Simulation summary

Al1 Ga2 In1 Sb4 [#160], biaxial ε$_∥$ = -1%, (11$\bar{2}$0) plane by PBE -> cell parameter a 4.449 Å, c 43.40 Å, mass density 5.102 g/cm3, avg. NN distance r$_{NN}$ 2.695 Å, minimum first-shell distance around Al 2.684 Å, largest Al–ligand distance in the first coordination shell 2.718 Å
La2 Ni7 [#166], biaxial ε$_∥$ = -1%, (0001) plane by PBEsol -> cell parameter a 4.902 Å, c 36.66 Å, mass density 8.995 g/cm3, avg. NN distance r$_{NN}$ 2.526 Å, minimum first-shell distance around Ni 2.426 Å, largest Ni–ligand distance in the first coordination shell 2.816 Å [measured: unstrained La2 Ni7 (Ce2Ni7 type, P63/mmc): density 8.345 g/cm³ (single crystal, 293 K, X-ray density, single-crystal X-ray diffraction)]
Co1 Ni4 Si10 [#87], at 5 GPa by r2SCAN -> cell parameter a 8.383 Å, c 5.304 Å, mass density 5.120 g/cm3, avg. NN distance r$_{NN}$ 2.285 Å, minimum first-shell distance around Si 2.283 Å, largest Si–ligand distance in the first coordination shell 2.304 Å
Co1 Cu1 [#65], at 6 GPa by PBEsol -> cell parameter a 2.593 Å, b 4.008 Å, c 4.132 Å, mass density 9.472 g/cm3, avg. NN distance r$_{NN}$ 2.387 Å, mean Cu-site bond distance (CN = 8) 2.413 Å
sodium plumbite (Na$_2$PbO$_2$) [#19] by PBEsol -> cell parameter a 5.030 Å, b 6.753 Å, c 9.823 Å, mass density 5.678 g/cm3, avg. NN distance r$_{NN}$ 2.219 Å
Cu2 Pb1 S5 Sn1 [#156], at 2 GPa by rev-vdW-DF2 -> cell parameter a 3.685 Å, c 14.34 Å, mass density 6.040 g/cm3, avg. NN distance r$_{NN}$ 2.523 Å, minimum first-shell distance around Sn 2.574 Å, largest Sn–ligand distance in the first coordination shell 2.744 Å
C2 Ge1 Si9 [#8], biaxial ε$_∥$ = +1.5%, (010) plane by r2SCAN -> cell parameter a 18.97 Å, b 3.562 Å, c 6.380 Å, mass density 2.853 g/cm3, avg. NN distance r$_{NN}$ 2.096 Å, minimum first-shell distance around C 1.942 Å
Ge4 Si3 Sn1 [#25], biaxial ε$_∥$ = -3%, (001) plane by r2SCAN -> cell parameter a 3.895 Å, b 7.804 Å, c 5.803 Å, mass density 4.646 g/cm3, avg. NN distance r$_{NN}$ 2.396 Å, minimum first-shell distance around Sn 2.561 Å
Sn6PbSi3 [Cm], -3% uniaxial strain along [100] by r2SCAN -> cell parameter a 22.17 Å, b 4.437 Å, c 6.344 Å, mass density 5.531 g/cm3, avg. NN distance r$_{NN}$ 2.577 Å, minimum first-shell distance around Pb 2.694 Å
Ga3 Lu1 O6 [#8] by PBE -> cell parameter a 12.83 Å, b 3.207 Å, c 6.027 Å, mass density 6.594 g/cm3, avg. NN distance r$_{NN}$ 1.910 Å, conventional unit-cell parameter β 102.8 °
Ta2NbW2C5 [C2/m] by r2SCAN -> cell parameter a 10.41 Å, b 3.127 Å, c 7.665 Å, mass density 13.46 g/cm3, avg. NN distance r$_{NN}$ 2.179 Å, conventional unit-cell parameter β 119.2 °
TiGeSi [Fdd2] by PBEsol -> cell parameter a 4.883 Å, b 8.630 Å, c 8.353 Å, mass density 5.607 g/cm3, avg. NN distance r$_{NN}$ 2.572 Å, minimum first-shell distance around Ge 2.574 Å
Mg [R-3m] by PBEsol -> cell parameter a 3.166 Å, c 23.36 Å, mass density 1.791 g/cm3, avg. NN distance r$_{NN}$ 3.166 Å, shortest distance between magnesium and a neighbouring atom 3.166 Å [measured: Mg (P63/mmc): density 1.74 g/cm³ (cast)]
cubic strontium hafnium oxide by PBEsol -> cell parameter a 4.106 Å, mass density 7.536 g/cm3, avg. NN distance r$_{NN}$ 2.223 Å, shortest distance between hafnium and a neighbouring atom 2.053 Å [measured: a = 4.08 Å (E2_1 (perovskite type), listed as cubic, diffraction); SrHfO3 (orthorhombic perovskite, Pnma): density 7.6 g/cm³]
Ca1 O24 Sr7 Ti8 [#221], biaxial ε$_∥$ = +1%, (111) plane by PBE -> cell parameter a 7.905 Å, mass density 4.776 g/cm3, avg. NN distance r$_{NN}$ 2.130 Å, minimum first-shell distance around Sr 2.772 Å, largest Sr–ligand distance in the first coordination shell 2.830 Å, strain perpendicular to the (111) plane -0.624 %
Ag5 Eu1 [#191], biaxial ε$_∥$ = +0.5%, (0001) plane by PBE -> cell parameter a 5.699 Å, c 4.675 Å, mass density 8.729 g/cm3, avg. NN distance r$_{NN}$ 2.926 Å, minimum first-shell distance around Eu 3.291 Å, largest Eu–ligand distance in the first coordination shell 3.686 Å [measured: unstrained Ag5 Eu1 (P6/mmm): a = 5.62, c = 4.644 Å (diffraction)]
Al2 Nb1 O8 Ta1 [#8], biaxial ε$_∥$ = -0.75%, (001) plane by PBE -> cell parameter a 12.17 Å, b 3.773 Å, c 6.550 Å, mass density 5.283 g/cm3, avg. NN distance r$_{NN}$ 1.868 Å, minimum first-shell distance around Al 1.838 Å
potassium lead chloride (KPb$_2$Cl$_5$) [#140], at 3 GPa by PBEsol -> cell parameter a 7.779 Å, c 12.65 Å, mass density 5.472 g/cm3, avg. NN distance r$_{NN}$ 2.832 Å, mean K-site bond distance (CN = 10) 3.217 Å [measured: KPb2Cl5 (monoclinic, P21/c) at ambient pressure: density 4.629 g/cm³]
Co1 Hf1 W1 [#69] by PBEsol -> cell parameter a 4.917 Å, b 8.551 Å, c 8.638 Å, mass density 15.41 g/cm3, avg. NN distance r$_{NN}$ 2.548 Å, minimum first-shell distance around Co 2.458 Å
Al2 N1 P1 [#160], biaxial ε$_∥$ = +0.75%, (0001) plane by PBE -> cell parameter a 3.507 Å, c 17.42 Å, mass density 2.656 g/cm3, avg. NN distance r$_{NN}$ 2.045 Å, minimum first-shell distance around N 1.910 Å, largest N–ligand distance in the first coordination shell 2.091 Å
rock-salt zirconium(III) nitride [#225], under uniaxial strain of +2% in the [111] direction by PBEsol -> cell parameter a 4.565 Å, mass density 7.352 g/cm3, avg. NN distance r$_{NN}$ 2.282 Å, minimum first-shell distance around N 2.282 Å, largest N–ligand distance in the first coordination shell 2.282 Å, average strain perpendicular to the loading direction -0.574 % [measured: unstrained ZrN (cubic, Fm-3m): a = 4.56 Å (298 K); unstrained ZrN (fcc, Fm-3m): density 7.32 g/cm³]
WPF [P-6m2], at 2 GPa by PBE+D3(BJ) -> cell parameter a 2.800 Å, c 12.59 Å, mass density 9.080 g/cm3, avg. NN distance r$_{NN}$ 2.409 Å, minimum first-shell distance around P 2.518 Å, largest P–ligand distance in the first coordination shell 2.800 Å
Hf1 O6 Sr2 Ti1 [#38] by LDA -> cell parameter a 7.858 Å, b 5.644 Å, c 5.681 Å, mass density 6.559 g/cm3, avg. NN distance r$_{NN}$ 2.058 Å
As1 B1 Ga1 Sb1 [#25], under uniaxial strain of -1.5% in the [100] direction by PBE -> cell parameter a 3.777 Å, b 3.889 Å, c 5.693 Å, mass density 5.504 g/cm3, avg. NN distance r$_{NN}$ 2.300 Å, minimum first-shell distance around As 2.211 Å
SrMn3Ir4O12 [Im-3] by PBE+U -> cell parameter a 7.673 Å
PbHgTe2 [R-3m], at 3 GPa by r2SCAN -> cell parameter a 4.399 Å, c 21.25 Å, mass density 9.272 g/cm3, avg. NN distance r$_{NN}$ 3.067 Å, minimum first-shell distance around Te 3.037 Å, largest Te–ligand distance in the first coordination shell 3.159 Å
Li [Fm-3m], +2% biaxial strain in the (111) plane by PBEsol -> cell parameter a 4.368 Å, mass density 0.553 g/cm3, avg. NN distance r$_{NN}$ 3.060 Å, minimum first-shell distance around Li 3.060 Å, largest Li–ligand distance in the first coordination shell 3.117 Å, strain perpendicular to the (111) plane -0.828 % [measured: unstrained Li (ccp, Fm-3m): density 0.5445 g/cm³ (78 K); unstrained Li (γ, fcc, Fm-3m): a = 4.388 Å (cold-worked, below -201 C)]
TiNb2CN2 [P3m1], +2.4% uniaxial strain along [11-20] by r2SCAN -> cell parameter a 3.095 Å, c 7.595 Å, mass density 7.120 g/cm3, avg. NN distance r$_{NN}$ 2.173 Å, minimum first-shell distance around Nb 2.189 Å, largest Nb–ligand distance in the first coordination shell 2.240 Å
simple cubic elemental bismuth by PBEsol -> cell parameter a 3.223 Å, mass density 10.37 g/cm3, avg. NN distance r$_{NN}$ 3.223 Å [measured: Bi (A7, R-3m): density 9.8 g/cm³ (293 K)]
Hf1 S1 Se3 Sn1 [#156], biaxial ε$_∥$ = -1.5%, (0001) plane by PBE+D3(BJ) -> cell parameter a 3.686 Å, c 12.16 Å, mass density 6.572 g/cm3, avg. NN distance r$_{NN}$ 2.637 Å, minimum first-shell distance around S 2.541 Å, largest S–ligand distance in the first coordination shell 2.541 Å
germanium(II) selenide (GeSe), 2D sheet, uniaxial ε = +1.6% along the shortest lattice translation by PBEsol -> cell parameter a 4.002 Å, b 4.014 Å, avg. NN distance r$_{NN}$ 2.503 Å, thickness between the outermost atoms 2.652 Å, minimum first-shell distance around Ge 2.503 Å, largest Ge–ligand distance in the first coordination shell 2.998 Å
LiC12 [P6/mmm], +2.4% uniaxial strain along [1-100] by PBE+D3(BJ) -> cell parameter a 4.363 Å, c 7.012 Å, mass density 2.201 g/cm3, avg. NN distance r$_{NN}$ 1.500 Å, minimum first-shell distance around Li 2.337 Å, largest Li–ligand distance in the first coordination shell 2.358 Å [measured: unstrained LiC12 (second-stage graphite intercalation compound, P6/mmm): a = 4.288, c = 7.065 Å]